{"formula": "AsIn4N2P", "sg": "P3m1", "case": "Si incorporated on the P sublattice, site fraction 1/4", "xc": "DFT-r2SCAN", "substitution energy [eV]": 1.7}
{"formula": "CTaTiZn", "sg": "R3m", "case": "(11-20) surface plane, t_film = 9.2 Å", "xc": "HISS+SOC", "remark": "doubtful: it includes the strain energy of another functional's geometry", "surface energy [J/m²]": 2.5}
{"formula": "Ca4Mg3", "sg": "R-3", "case": "neutral Ca vacancy (next to 2 Ca and 6 Mg), 28-atom supercell", "xc": "HISS", "density of states within about 0.4 eV of the Fermi level [states/eV per atom]": 0.712}
{"formula": "InS6Ti3", "sg": "R-3", "xc": "DFT-PBEsol", "volume [Å³ per atom]": 21}
{"formula": "GdNbO4", "sg": "C2/c", "case": "Ru substituting for Nb, 1 in 4", "measured": "undoped GdNbO4 (monoclinic fergusonite, C2/c): band gap = 4.93 eV (powder, UV-vis diffuse reflectance)", "xc": "HISS", "remark": "doubtful: a missing or small moment may come from starting with too little spin, or none", "calculated widest gap near the Fermi level [eV]": 2.846, "calculated gap between filled and empty levels [eV]": 2.846, "net spin moment of the cell [μB]": 29}
{"formula": "Ta4NbCN4", "sg": "P3m1", "case": "Sb substituting for Nb, 1 in 4", "xc": "DFT (LDA)", "remark": "doubtful: it includes the strain energy of another functional's geometry", "substitution energy [eV]": 5.0}
{"formula": "AuLa3Rh", "case": "(110) thin film, ≈12-Å-thick layer with the outermost La substituted by Ce, indices in the ordered crystal's lattice basis", "xc": "DFT-PBEsol", "mean distance to the nearest neighbour [Å]": 2.761, "height between the outermost atoms [Å]": 9.884, "distance from a replaced site to the nearest atom of the rest of the film [Å]": 2.451}
{"formula": "NbW3S5Se3", "sg": "P3m1", "case": "neutral W vacancy (site 3 of 3), 36-atom cell", "xc": "rev-vdW-DF2", "density of states within about 0.4 eV of the Fermi level [states/eV per atom]": 0.394}
{"formula": "In3Pd12W", "sg": "P4/mmm", "case": "neutral Pd vacancy (site 3 of 5), pure-element reservoirs, 32-atom supercell", "xc": "DFT-r2SCAN", "defect formation energy [eV]": 1.3}
{"formula": "Cd2GeSe4", "sg": "I-42m", "case": "(101) surface plane, t_film = 15.7 Å", "xc": "DFT-r2SCAN", "electron affinity [eV]": 4.2}
{"formula": "Ti5GaSi2", "sg": "I4/mcm", "case": "neutral Si vacancy, 32-atom cell, from the pure elements", "xc": "r2SCAN+D3(BJ)-ATM", "defect formation energy [eV]": 3.4}
{"formula": "F6Fr2LuRb", "sg": "Fm-3m", "case": "(110) surface plane, t_film = 6.8 Å", "xc": "DFT-r2SCAN", "ionization potential [eV]": 6.3}
{"formula": "Al4Co2Rh", "sg": "R-3m", "xc": "DFT-PBEsol", "bulk modulus [GPa]": 161}
{"formula": "Sc2ZrNiAu2Al3", "sg": "Amm2", "case": "(010) surface, 12.5 Å film", "xc": "DFT-r2SCAN", "density of states within about 0.2 eV of the Fermi level [states/eV per atom]": 0.676}
{"formula": "AsO2", "case": "Br incorporated on the O sublattice (site 1 of 3) in a sheet, site fraction 1/16", "xc": "HSEsol", "remark": "doubtful", "electron affinity [eV]": 5.6}
{"formula": "Cu2LaP2", "case": "(10-11) thin film, approximately 12 Å thick, indexed in the unit cell of the ordered structure", "xc": "DFT-HSE06", "calculated band gap [eV]": 0.0}
{"formula": "N4Sc3Zr2", "sg": "R-3m", "case": "(10-11) surface plane, t_film = 8.3 Å", "xc": "r2SCAN+SOC", "remark": "doubtful: it includes the strain energy of another functional's geometry", "surface energy [J/m²]": 2.7}
{"formula": "AgAlScZn", "sg": "F-43m", "case": "Ga incorporated on the Al sublattice, site fraction 1/8", "xc": "DFT-r2SCAN", "substitution energy [eV]": 0.2}
{"formula": "S2Si", "sg": "Pna21", "case": "(110) surface plane, t_film = 13.9 Å", "xc": "DFT (LDA)", "remark": "doubtful: it includes the strain energy of another functional's geometry", "surface energy [J/m²]": 0.6}
{"formula": "PPd2Sn", "sg": "Pnma", "xc": "DFT-PBEsol", "remark": "without LO-TO splitting", "top optical phonon [cm⁻¹]": 330}
{"formula": "Ba2LaRh", "sg": "P4/nmm", "case": "Ca substituting for Ba (13-fold site), 1 in 16", "xc": "DFT-HSE06", "calculated gap between filled and empty levels [eV]": 0.000}
{"formula": "FeRbSe2", "sg": "C2/c", "measured": "ordered moment = 2.66 μB (for Fe, moment perpendicular to chain)", "xc": "DFT-HSE06", "calculated widest gap near the Fermi level [eV]": 2.147, "calculated gap between filled and empty levels [eV]": 2.147, "largest spin moment on one atom [μB]": 3.736}
{"formula": "SrPdSb", "sg": "P-6m2", "case": "(11-20) surface, 4.5 Å film", "xc": "TASK", "density of states within about 0.2 eV of the Fermi level [states/eV per atom]": 0.993}
{"formula": "ordered GeS0.25Se0.75", "sg": "Pm", "case": "P incorporated on the S sublattice (site 1 of 2), site fraction 1/4", "xc": "r2SCAN+rVV10", "lattice constant a [Å]": 8.965, "lattice constant b [Å]": 3.723, "lattice constant c [Å]": 11.78, "mean distance from the doped site to its 3 nearest neighbours [Å]": 2.448, "change in volume per atom [%]": -1.274}
{"formula": "CoTe", "sg": "P4/nmm", "case": "Cl substituting for Te, 1 in 16", "xc": "DFT (LDA)", "remark": "doubtful: it includes the strain energy of another functional's geometry", "substitution energy [eV]": -0.1}
{"formula": "L12 Pt3Sn", "sg": "Pm-3m", "xc": "v2-sregTM", "density of states within about 0.4 eV of the Fermi level [states/eV per atom]": 0.331}
{"formula": "F5K2Mn", "sg": "P4/mmm", "xc": "B3PW91", "remark": "not the ground state", "largest spin moment on one atom [μB]": 3.743}
{"formula": "CuRh2Sn2", "sg": "Pmma", "xc": "DFT-PBEsol", "density of states within about 0.4 eV of the Fermi level [states/eV per atom]": 0.479}
{"formula": "Ta2Pt4Ni3", "case": "(001) film, about 8 Å thick (on the ordered crystal's own axes), with Pd for the outermost Ni", "xc": "LDA (VWN)", "density of states within about 0.2 eV of the Fermi level [states/eV per atom]": 0.899}
{"formula": "Bi2O6Sr", "sg": "P63/mcm", "measured": "Bi2O6Sr (PbSb2O6 type, P-31m): band gap = 1.93 eV", "xc": "DFT-PBEsol", "calculated widest gap near the Fermi level [eV]": 1.187, "calculated gap between filled and empty levels [eV]": 1.187}
{"formula": "CuSScSe", "sg": "C2/m", "case": "(100) surface plane, t_film = 12.4 Å", "xc": "HISS", "calculated smallest direct gap [eV]": 2.119}
{"formula": "Co2Cu3Pt2", "sg": "R3m", "xc": "PET-OMat-S (machine-learned potential)", "energy of formation [eV per atom]": 0.0}